Calculated properties

## α-germanium monoselenide, freestanding sheet, 3-layer stack
HSE06@PBE results
calculated band gap: 1.36 eV
experimental value: GeSe (Pnma): band gap 1.26 eV (nanostructure, 4 layers, diffuse reflectance)

## monoclinic hafnium titanate in P2_1/c, monoclinic, (001) face, thickness t = 10.4 Å
PBE results
calculated band gap: 2.69 eV
experimental value: HfTiO4 (orthorhombic, Pbcn): optical gap 3.42 eV (nanostructure, nanocrystalline sputtered film, allowed indirect transition, optical transmission)

## monoclinic InGaS3 in Cm, monoclinic
PBE+D3(BJ) results
calculated band gap: 0.99 eV
experimental value: InGaS3 (P61): band gap 2.73 eV (imaging spectroscopic ellipsometry)

## rhombohedral Fe5Ni in R-3m, rhombohedral
PBE results
calculated band gap: 0.00 eV

## BiSb3Se2Te4, sheet
HSE06@PBE results
calculated band gap: 1.03 eV

## orthorhombic IrSbTe in Pca2_1, orthorhombic, (100) face, thickness t = 12.8 Å
r²SCAN results
calculated band gap: 0.32 eV

## cubic Si5C3 in P-43m, cubic
TPSS results
calculated band gap: 0.00 eV

## orthorhombic CaPbSnHfO6 in Pmm2, orthorhombic
B3LYP results
calculated band gap: 5.14 eV

## tetragonal NaAg2CuI4 in P-42m, tetragonal
B3LYP results
calculated band gap: 3.06 eV

## tetragonal CsRb4Ca2As3 in I4/mmm, tetragonal
HSE06 results
calculated band gap: 0.37 eV

## monoclinic GeBiSbTe4 in P2_1/m, monoclinic, freestanding sheet, 1 layer thick
HSE06@PBE results
calculated band gap: 1.24 eV
experimental value: bulk GeBiSbTe4 (trigonal, R-3m): band gap 0.2 eV

## hafnium zirconate, (010)-cut slab, thickness ≈ 10 Å, indices referred to the ordered cell
HSE06@PBE results
calculated band gap: 5.23 eV

## Al3InP2Sb2 in Cm
mBJ results
calculated band gap: 1.45 eV

## rocksalt scandium mononitride, (110) face, thickness t = 9.5 Å
LDA results
calculated band gap: 0.31 eV
experimental value: bulk ScN (Fm-3m): band gap 0.9 eV

## rhombohedral InAlN2 in R3m, rhombohedral, (11-20) face, thickness t = 8.3 Å
PBEsol results
calculated band gap: 0.83 eV
experimental value: Al0.5In0.5N (alloy, wurtzite, P63mc): optical gap 2.56 eV (film, sputtered on sapphire, degenerate n-type 10^20-10^21 cm-3, Burstein-Moss shifted)

## monoclinic PdPt7Ge4Si4 in Cm, monoclinic
r²SCAN results
calculated band gap: 0.00 eV